Crystal & Space group & Case & Theory & Computed min. direct gap [eV] & observed \\
\hline
monoclinic Ba$_3$MoO$_6$ & C2/m & - & HSE06 hybrid DFT & 3.760 & - \\
rhombohedral MgZn$_4$Se$_3$Te$_2$ & R3m & -1% biaxial strain in the (0001) plane & rev-vdW-DF2 & 0.460 & - \\
orthorhombic Zn$_2$CdO$_3$ & Immm & - & MN12-SX & 2.463 & - \\
epsilon-InSe & P$\bar{6}$m2 & +1.6% uniaxial strain along [0001] & HSE06+D3 & 1.334 & unstrained InSe (P-6m2): band gap = 1.31 eV (4 K, near-band-edge photoluminescence peak) \\
orthorhombic BaS$_2$ & Immm & +3.6% biaxial strain in the (010) plane & DFT-LDA & 1.077 & - \\
monoclinic RbKTe$_5$ & Cm & - & r2SCAN meta-GGA & 0.741 & - \\
rhombohedral Zn$_2$AlBiO$_6$ & R3 & -3% biaxial strain in the (11-20) plane & HSE06 hybrid DFT & 2.585 & - \\
chalcopyrite CdGeP$_2$ & I$\bar{4}$2d & -1% uniaxial strain along [001] & DFT-LDA & 0.607 & unstrained CdGeP2 (chalcopyrite, I-42d): band gap = 1.72 eV (298 K, direct) \\